At the PBE+D3(BJ) level, ordered W₀.₅Mo₀.₅Te₂ in Cm (under 3 GPa pressure) (remark: doubtful) shows a static dielectric constant of 20.3.
At the DFT-PBE level, BaCoSO in Cmcm (+1% biaxial strain in the (100) plane) shows a volume per atom of 19.6 Å³ per atom.
At the WC level, ZrHfCSe in R3m (biaxial ε∥ = +1.2%, (0001) plane) (remark: doubtful) shows an average electron speed at the Fermi level of 5.271 10⁵ m/s.
According to DFT-PBEsol, Al₄Ni₄Co₃ in P3m1 has a DOS near EF (about ±0.4 eV) of 1.028 states/eV per atom.
According to DFT-PBE, Sn₅Fe₃Er₂ in Ibam (remark: 4f levels left out) has a computed gap between occupied and unoccupied bands at the sampled k-points (may overestimate the band gap, reported as 0 below 0.1 eV) of 0.00 eV.
At the PET-OMat-S+D3(BJ) (machine-learned potential) level, ordered Ta₀.₅Nb₀.₅P in Imm2 shows an incompressibility of 208 GPa.
At the DFT-PBEsol level, CrMgO₄ in I4₁/amd shows a formation energy per atom of -2.15 eV/atom. Experiment gives CrMgO4 (phase not stated) a formation enthalpy of -318.3 kcal/mol.
At the SevenNet-l3i5 (machine-learned potential) level, Cu₂GeSe₃ in Cc shows a volume per atom of 22.3 Å³ per atom. Experiment gives Cu2GeSe3 (Cc) a volume of 21.48 Å³/atom (293 K, diffraction).
At the PET-OMAD-S (machine-learned potential) level, LiPd2Zn in Fm-3m shows a volume per atom of 13.2 Å³ per atom.
According to WC, LuS in Fm3̄m (lattice fixed to that of YS) has a computed band gap of 0.00 eV.
According to DFT-r2SCAN, Si₃N₄ in I4̄3d (lattice fixed to that of Ge₃N₄) has a computed min. direct gap of 3.198 eV. Experiment gives unstrained Si3N4 (γ, spinel, Fd-3m) a band gap of 5.05 eV.
According to DFT-PBEsol, Ge2SbGaS5 in P3m1 (remark: doubtful: it includes the strain energy of another functional's geometry) has a formation energy per atom of -0.48 eV/atom.
At the PBE+D3(BJ) level, TiSeTe in P6₃mc shows a crystal density of 5.929 g/cm3, an average nearest-neighbor distance of 2.624 angstrom, an a of 3.554 angstrom, a cell length c of 13.03 angstrom and a ⟨dNN⟩ (Ti site, 6-fold coordination) of 2.669 angstrom. As measured, TiSeTe (CdI2 type, P-3m1) has a density of 5.79 g/cm³ (X-ray diffraction).
At the SCAN level, In3GaO6 in R3 (-1.6% biaxial strain in the (0001) plane) shows an electron effective mass m* of 0.20 mₑ.
According to DFT-PBE, Bi₂Se₃ in Pnma (under 6 GPa pressure) has an electron effective mass m* of 0.26 mₑ. In the lab, Bi2Se3 (R-3m) at ambient pressure shows an electron mass of 0.155 m_e.
According to DFT-PBE, OsMnSr₂O₆ in P4/mmm has a crystal density of 7.010 g/cm3, an average nearest-neighbor distance of 2.125 angstrom, an a of 5.608 angstrom, a cell length c of 3.890 angstrom and a ⟨dNN⟩ (Mn site, 6-fold coordination) of 1.967 angstrom.